Computed values

| Crystal | Symmetry | System | experiment | Method | Result |
|---|---|---|---|---|---|
| C₆Cl₄F₈N₂O₆ | #2 | - | - | HSE06+D3(BJ) | calculated lowest direct bandgap 5.752 eV |
| TeOBr₄ | #87 | cell parameters taken from WOBr₄ | - | B3PW91 | calculated lowest direct bandgap 1.352 eV |
| ScCsTe₂O₈ | #164 | - | - | PBEsol0 | calculated lowest direct bandgap 5.537 eV |
| SnO2 | P6222 | - | SnO2 (rutile, P42/mnm): band gap = 3.8 eV (powder, UV-vis-NIR diffuse reflectance) | HSE06 | calculated lowest direct bandgap 3.844 eV |
| TlSeO2F | P21/m | - | - | HSE06 | calculated lowest direct bandgap 3.965 eV |
| BC8 C | - | - | C (diamond, Fd-3m): smallest direct gap = 7.3 eV (Γ25'v to Γ15c) | GW (G₀W₀@PBE) | calculated lowest direct bandgap 3.693 eV |
| GaBPAs | R3m | +2.4% biaxial strain in the (0001) plane | - | HSE06 | calculated lowest direct bandgap 1.705 eV; strain energy 14.11 meV per atom; mean in-plane stress (negative in compression) 5.402 GPa |
| GeH₈ | #119 | P = 1 GPa | - | DD-RSH-CAM | calculated lowest direct bandgap 10.28 eV |